Computed values

Hf2PdTe3Se3 (space group R3, rhombohedral)
functional: rVV10
volume: 28 Å³ per atom

Mg3Zn3Y4Mn2 intermetallic (space group I4/mmm, tetragonal)
functional: DFT-LDA
density of states within about 0.4 eV of the Fermi level: 0.869 states/eV per atom
spin polarisation near the Fermi level: -16.57 %
largest spin moment on one atom: 3.962 μB

ordered In0.25Ga0.75N (space group P-43m, cubic), ε_[110] = +1%, uniaxial
functional: DFT (r2SCAN)
computed smallest direct gap: 1.288 eV
lab value: In0.25Ga0.75N (alloy, P63mc): band gap = 2.55 eV (film, 105 nm, 295 K, optical transmission)

CuAgCdSnS2Te2 (space group C2, monoclinic)
functional: hybrid DFT (HSE06)
computed band gap: 0.6 eV

CuAgGa4As2Te4 (space group C222, orthorhombic)
functional: DFT (r2SCAN)
volume: 27 Å³ per atom

Cu5Ag intermetallic (space group P-6m2, hexagonal)
functional: DFT (PBEsol)
formation energy: 0.1 eV per atom

Cs2CdZrO4 (space group I-4)
functional: DFT (PBEsol)
bulk modulus: 41 GPa

Ta2Pt2In intermetallic (space group I4/mmm, tetragonal)
functional: PET-OMAD-S (machine-learned potential)
elastic constant C44: 29.13 GPa
Poisson's ratio (Hill average): 0.411
longitudinal speed of sound in a polycrystal: 3.502 km/s
transverse speed of sound in a polycrystal: 1.359 km/s
elastic Debye temperature: 176.6 K

Sn2PtS6 (space group C2/m)
functional: rev-vdW-DF2
remark: doubtful
electron effective mass: 0.42 electron masses

cesium gallium selenide CsGaSe2 (space group C2/c, monoclinic)
functional: MACE-MPA-0 (machine-learned potential)
bulk modulus: 13 GPa

Sn4SSeTe2 (space group R-3m), at 1.5 GPa
functional: hybrid DFT (HSE06)
volume: 28 Å³ per atom

titanium molybdenum carbide Ti2Mo2C3 (space group I4/mmm, tetragonal)
functional: PET-OMat-S (machine-learned potential)
remark: without LO-TO splitting
highest zone-center phonon: 754 cm⁻¹

Li2AgSn intermetallic (space group F-43m, cubic)
functional: r2SCAN+SOC
volume: 17 Å³ per atom
lab value: volume = 17.58 Å³/atom (diffraction)

CuGaSTe (space group P-3m1, trigonal)
functional: r2SCAN+D3(BJ)
lowest optical phonon at the zone centre (negative if imaginary): 16.98 cm⁻¹

Sr2Rh2GeSi (space group P4mm, tetragonal)
functional: PET-OMat-S (machine-learned potential)
bulk modulus: 54 GPa

Sr2MgBi2 intermetallic (space group Cmc21, orthorhombic)
functional: DFT (PBEsol)
volume: 35 Å³ per atom

ordered Ga0.75Al0.25N (space group P-43m, cubic), +1.6% strain along [001], no Poisson relaxation
functional: DFT (PBEsol)
energy relative to the unstrained cell: 2.050 meV/atom
uniaxial stress, positive in tension: 4.347 GPa

gallium aluminum phosphide GaAl2P3 (space group P3m1, trigonal), P = 8 GPa
functional: DFT (r2SCAN)
lattice constant a: 3.769 Å
lattice constant c: 9.227 Å
density: 3.169 g/cm³
mean distance to the nearest neighbour: 2.307 Å
shortest distance from P to its first shell of neighbours: 2.306 Å
longest distance from P to its first shell of neighbours: 2.312 Å

lanthanum yttrium vanadium oxide LaYV2O8 (space group I-4, tetragonal)
functional: DFT (r2SCAN)
formation energy: -3.3 eV per atom

Mg3HgSe4 (space group P-43m), +2.4% biaxial strain in the (111) plane
functional: PET-MAD-S 1.6 (machine-learned potential)
volume: 28 Å³ per atom

Zr3NbZn2 intermetallic (space group P4/mmm, tetragonal)
functional: DFT (PBEsol)
bulk modulus: 117 GPa

silver zinc vanadium oxide AgZnVO4 (space group I-4, tetragonal), +1.6% isotropic strain within the (100) plane
functional: HISS
lowest optical phonon at the zone centre (negative if imaginary): 64.73 cm⁻¹

FrKBrCl (space group P2/m, monoclinic)
functional: DFT (PBEsol)
static dielectric constant: 7

NaGaAs (space group C2/m), -2% biaxial strain in the (001) plane
functional: PET-OMat-S (machine-learned potential)
energy relative to the unstrained cell: 3.725 meV/atom
mean in-plane stress, positive in tension: -1.256 GPa

YCuOSe (space group P4/nmm, tetragonal)
functional: CAM-B3LYP
computed band gap: 5.5 eV
lab value: optical gap = 2.58 eV (polycrystal, bulk sample)

AgZnAsSe4 (space group I-4, tetragonal)
functional: SevenNet-l3i5 (machine-learned potential)
bulk modulus: 24 GPa

Hg3STe2 (space group Cmc21, orthorhombic)
functional: Stillinger-Weber (force field)
volume: 31 Å³ per atom

RbCd2BO3BrCl (space group R3, rhombohedral)
functional: SevenNet-l3i5 (machine-learned potential)
shear modulus (Hill average): 8.27 GPa
Young's modulus (Hill average): 21.83 GPa
highest zone-centre vibration of the computed cell: 1175 cm⁻¹
energy of mixing from RbCd2BO3Br2 and RbCd2BO3Cl2 in the R32 structure: -0.342 meV/atom
Poisson's ratio (Hill average): 0.320
longitudinal speed of sound in a polycrystal: 3.127 km/s

MoAs2 (space group C2/m), -1.6% biaxial strain in the (001) plane
functional: HISS
density of states within about 0.2 eV of the Fermi level: 0.119 states/eV per atom
energy relative to the unstrained cell: 10.02 meV/atom
mean in-plane stress, positive in tension: -6.362 GPa

strontium ruthenium hydride Sr2RuH6 (space group Fm-3m, cubic), +3% biaxial strain in (001), no Poisson relaxation
functional: PET-MAD-S 1.6+D3(BJ) (machine-learned potential)
energy relative to the unstrained cell: 8.654 meV/atom
mean in-plane stress, positive in tension: 3.662 GPa

V4GaSiC2 (space group P-6m2)
functional: DFT (r2SCAN)
lowest optical phonon at the zone centre (negative if imaginary): 114.3 cm⁻¹

CaCo2SiSb (space group Fmm2, orthorhombic)
functional: DFT-LDA
density of states within about 0.4 eV of the Fermi level: 0.679 states/eV per atom